Calculations on monoclinic SrP<sub>2</sub>O<sub>6</sub> [C2/m] with PET-MAD-S 1.6 (machine-learned potential) yield an average volume per atom of 11.1 Å³/atom. In the lab, SrP2O6 (P21/c) shows a volume of 13.76 Å³/atom (diffraction).